Simulation summary

[HSE06] GeS₂ (germanium(IV) sulfide) in #122, Pd_Ge defect, substitution level 1/10: calculated widest gap near the Fermi level = 1.421 eV, calculated gap between filled and empty levels = 0.938 eV, net spin moment of the cell = 2 μB, largest spin moment on one atom = 0.525 μB [experimental value: undoped GeS2 (phase not stated): band gap = 3.4 eV]
[r²SCANh] magnesium metagermanate ilmenite, Zr_Mg defect, substitution level 1/8 (remark: doubtful): calculated widest gap near the Fermi level = 2.637 eV [experimental value: undoped MgGeO3 (Pbca): optical gap = 5.68 eV (polycrystal, 295 K, diffuse reflectance)]
[HLE17] SrSnO₃ (strontium tin oxide) in #74: calculated widest gap near the Fermi level = 2.152 eV, calculated gap between filled and empty levels = 2.152 eV [experimental value: SrSnO3 (orthorhombic, Pnma): optical gap = 3.88 eV (powder, UV-Vis reflectance)]
[HISS] SiO2 in C2/c: calculated widest gap near the Fermi level = 8.728 eV, calculated gap between filled and empty levels = 8.728 eV [experimental value: SiO2 (α-quartz, P3121): band gap = 8.9 eV]
[LDA] HfGeO4 in I41/a: calculated widest gap near the Fermi level = 4.245 eV, calculated gap between filled and empty levels = 4.245 eV
[rVV10] alpha-molybdic oxide in #62: calculated widest gap near the Fermi level = 1.847 eV, calculated gap between filled and empty levels = 1.847 eV [experimental value: band gap = 2.9 eV]
[GGA-PBEsol] Pt₃HfSe₈, Fe_Pt defect (site 2 of 2) in a sheet, substitution level 1/9 (remark: doubtful: the moment doesn't fit the electron count, so bands are partly filled on this k-mesh): calculated widest gap near the Fermi level = 0.394 eV, calculated gap between filled and empty levels = 0.000 eV
[HSE06] NaTl2AlF6 in Fm-3m, Hg substituting for Tl, 1 in 8: calculated widest gap near the Fermi level = 2.831 eV, calculated gap between filled and empty levels = 1.547 eV, net spin moment of the cell = 1 μB, largest spin moment on one atom = 0.597 μB
[r²SCAN+D3(BJ)] Sn₂Sr₃O₇ in #63, K_Sr defect (5-fold site), substitution level 1/12: calculated widest gap near the Fermi level = 3.124 eV, calculated gap between filled and empty levels = 0.000 eV
[LAK] Al₇P₆As in #160, neutral V_P defect (site 5 of 6), supercell size: 56 atoms (remark: doubtful: the moment doesn't fit the electron count, so bands are partly filled on this k-mesh): calculated widest gap near the Fermi level = 0.488 eV, calculated gap between filled and empty levels = 0.000 eV
[SOGGA11] SnS₂ (tin(IV) sulfide) in #141, Ca_Sn defect, substitution level 1/8: calculated widest gap near the Fermi level = 1.493 eV, calculated gap between filled and empty levels = 0.019 eV [experimental value: undoped SnS2 (hexagonal, P-3m1): band gap = 2.3 eV]
[r²SCAN+D4] Ba2Se3S in P1: calculated widest gap near the Fermi level = 1.161 eV, calculated gap between filled and empty levels = 1.161 eV
[N12-SX] Ga3Al2PAs4 in P1, neutral Al-on-As antisite (site 4 of 4), 30-atom cell (remark: doubtful: the moment doesn't fit the electron count, so bands are partly filled on this k-mesh): calculated widest gap near the Fermi level = 1.194 eV, calculated gap between filled and empty levels = 0.000 eV, net spin moment of the cell = 1 μB, largest spin moment on one atom = 0.080 μB
[optB88-vdW] Sr2CaPbSe4 in P2/m: calculated widest gap near the Fermi level = 2.238 eV, calculated gap between filled and empty levels = 2.238 eV
[TASK] Y₂C₃N₆ in #12, Cl_N defect (site 3 of 3), 4.17% Cl doping: calculated widest gap near the Fermi level = 3.673 eV, calculated gap between filled and empty levels = 3.673 eV
[revPBE0] Ag₂KRbTe₂ in #164, Mn_Ag defect, substitution level 1/8: calculated widest gap near the Fermi level = 0.881 eV, net spin moment of the cell = 4.005 μB, largest spin moment on one atom = 4.005 μB
[r²SCANh] MgCa₂PAs in #36, neutral V_As defect, supercell size: 30 atoms: calculated widest gap near the Fermi level = 0.665 eV, calculated gap between filled and empty levels = 0.461 eV, net spin moment of the cell = 1 μB, largest spin moment on one atom = 0.086 μB
[HSE06+D3(BJ)] BiSbSe₂Te in #2, Br_Se defect (next to 2 Bi and 1 Sb), substitution level 1/12: calculated widest gap near the Fermi level = 0.756 eV, calculated gap between filled and empty levels = 0.000 eV [experimental value: undoped BiSbSe2Te (tetradymite solid solution, R-3m): band gap = 0.3 eV (77 K, scanning tunneling spectroscopy)]
[r²SCAN+SOC] Cs2PdBi2 in C2/c: calculated widest gap near the Fermi level = 0.697 eV, calculated gap between filled and empty levels = 0.697 eV
[DD-r²SCANH] InGa3P2As2 in P-4m2, N substituting for P, 1 in 8: calculated widest gap near the Fermi level = 0.937 eV, calculated gap between filled and empty levels = 0.937 eV
[HSEsol] Al8N7P in Cm: calculated widest gap near the Fermi level = 1.360 eV, calculated gap between filled and empty levels = 1.360 eV
[r²SCAN] YTlP2Se6 in P21, neutral Se vacancy (site 5 of 6), 40-atom cell: calculated widest gap near the Fermi level = 1.843 eV, calculated gap between filled and empty levels = 1.843 eV
[PBE0] SrLu₂O₄ (strontium lutetium oxide) in #63: calculated widest gap near the Fermi level = 5.468 eV, calculated gap between filled and empty levels = 5.468 eV
[HSEsol] ferroelectric LN in #161, Cu_Li defect, 12.5% Cu doping: calculated widest gap near the Fermi level = 2.945 eV, calculated gap between filled and empty levels = 2.945 eV [experimental value: undoped LiNbO3 (R3c): band gap = 3.97 eV (optical absorption edge)]
[HSE06] Ti₂La₂SiO₉ in #12, In_Ti defect (site 1 of 2), substitution level 1/4 (remark: doubtful): calculated widest gap near the Fermi level = 3.646 eV, net spin moment of the cell = 1 μB
[r²SCAN] ilmenite-type ZnTiO3 in R-3, V substituting for Zn, 25% V: calculated widest gap near the Fermi level = 2.653 eV, calculated gap between filled and empty levels = 0.615 eV [experimental value: undoped ZnTiO3 (R-3): band gap = 3.1 eV]
[HSE06] HgCu₂SiSSe₃ in #8: calculated widest gap near the Fermi level = 1.115 eV, calculated gap between filled and empty levels = 1.115 eV
[r²SCAN] Ga₂Se₅ in #87, Sn_Ga defect, substitution level 1/8: calculated widest gap near the Fermi level = 1.019 eV, calculated gap between filled and empty levels = 0.022 eV
[DD-r²SCANH] Sr4PbO5 in I4, neutral Pb-on-Sr antisite, 30-atom cell: calculated widest gap near the Fermi level = 4.432 eV, calculated gap between filled and empty levels = 4.432 eV
[HSE06] MgCa₃O₄ in #47, N_O defect (site 2 of 3), substitution level 1/16 (remark: doubtful): calculated widest gap near the Fermi level = 2.364 eV
[GFN1-xTB (tight binding)] ordered W₀.₄Mo₀.₆Se₂, 2D form: calculated widest gap near the Fermi level = 1.548 eV, calculated gap between filled and empty levels = 1.548 eV
[RS-DDH] Ba4N2FBr in R-3m, Ge substituting for N, 1 in 8: calculated widest gap near the Fermi level = 0.721 eV, calculated gap between filled and empty levels = 0.000 eV, net spin moment of the cell = 1 μB, largest spin moment on one atom = 0.523 μB